{"compound": "ordered Cs0.5Rb0.5Cl", "space_group": "P-3m1", "system": "+1% (0001) biaxial strain", "method": "vdW-DF-cx", "atomic volume [Å³ per atom]": 38.5}
{"compound": "Co3PdSi4", "space_group": "R3", "method": "GGA-PBE", "atomic volume [Å³ per atom]": 11.7}
{"compound": "NiCu2Al", "space_group": "Cmmm", "system": "-3% (010) biaxial strain", "method": "EAM (force field)", "remark": "doubtful: it relaxed to a cell whose proportions differ from the given one's by over 8%", "atomic volume [Å³ per atom]": 12.6}
{"compound": "ordered ZnS0.5Se0.5", "space_group": "P-4m2", "method": "GGA-PBEsol", "atomic volume [Å³ per atom]": 20.8}
{"compound": "wurtzite AlN", "space_group": "P63mc", "method": "r²SCAN", "atomic volume [Å³ per atom]": 10.4, "lab value": "volume 10.43 Å³/atom (diffraction)"}
{"compound": "YGaAlN3", "space_group": "Imm2", "method": "RPBE", "atomic volume [Å³ per atom]": 11.5}
{"compound": "monoclinic sodium hexafluoroscandate", "method": "GGA-PBEsol", "atomic volume [Å³ per atom]": 13.1, "lab value": "volume 13.20 Å³/atom (diffraction)"}
{"compound": "cubic perovskite potassium tantalum oxide", "method": "SevenNet-l3i5 (machine-learned potential)", "atomic volume [Å³ per atom]": 13.1, "lab value": "volume 12.69 Å³/atom (298 K, diffraction)"}
{"compound": "ZrW4Ti3Si8", "space_group": "Pm", "system": "ε_[100] = -1.5%, uniaxial", "method": "GGA-PBE", "atomic volume [Å³ per atom]": 14.9}
{"compound": "ordered WSe0.5Te1.5", "space_group": "P3m1", "method": "PBE+D3(BJ)", "atomic volume [Å³ per atom]": 23.1}
{"compound": "PtSeTe", "space_group": "P3m1", "system": "ε_[1-100] = -1%, uniaxial", "method": "r2SCAN+D3(BJ)", "atomic volume [Å³ per atom]": 22.4}
{"compound": "monoclinic tungsten diphosphide", "system": "ε_[010] = +3%, uniaxial", "method": "PET-MAD-S 1.6 (machine-learned potential)", "atomic volume [Å³ per atom]": 15.0, "lab value": "unstrained WP2 (C2/m): volume 14.60 Å³/atom (diffraction)"}